GW (G₀W₀@PBE) gives Al4P2AsSb in Pmm2 (+1.5% uniaxial strain along [100]) a calculated band gap of 1.4 eV.
DFT (PBEsol) predicts that orthorhombic Li2GeO3 (lithium metagermanate) in Cmc2_1, #36 (biaxially strained by -0.8% in the (001) plane) has a calculated band gap of 3.7 eV. Experimentally, unstrained Li2GeO3 (Cmc21) has an optical gap of 6.0 eV.
GW (G₀W₀@PBE) gives rock-salt strontium monosulfide in Fm-3m, #225 a calculated band gap of 4.0 eV. Measurements on it find a band gap of 4.1 eV.
r²SCAN+rVV10 gives monoclinic Re4S2SeTe5 in Pm, #6 a calculated band gap of 0.0 eV.
DFT (PBEsol) gives SiO2 in P6222 (+1% biaxial strain in the (11-20) plane) a calculated band gap of 5.6 eV. As measured, unstrained SiO2 (amorphous, fused silica) has a band gap of 9.0 eV (298 K).
r2SCAN meta-GGA gives rhombohedral NbTiC2 in R-3m, #166 a calculated band gap of 0.0 eV.
HSE06@PBE gives Hf3SnO8 in P-4m2 (at 6 GPa) a calculated band gap of 4.4 eV.
HSE06@PBE predicts that monoclinic Bi3SbTe6 in Cm, #8 has a calculated band gap of 0.4 eV.
DFT (PBE) gives Na2KAlF6 in Fm-3m a calculated band gap of 5.3 eV.
DFT-LDA gives trigonal SnCuNi in P3m1, #156 a calculated band gap of 0.0 eV.
GW (G₀W₀@PBEsol) gives tetragonal TiPb2O4 in I4/mmm, #139 a calculated band gap of 2.8 eV.
GW (G₀W₀@PBE) predicts that anduoite (ruthenium diarsenide) (+1% strain applied along the [010] axis) (remark: doubtful: the k-points may have missed a band edge, or a crossing of bands) has a calculated band gap of 0.8 eV. In experiments on unstrained RuAs2 (Pnnm), the band gap is 0.69 eV (powder, temperature-dependent resistivity).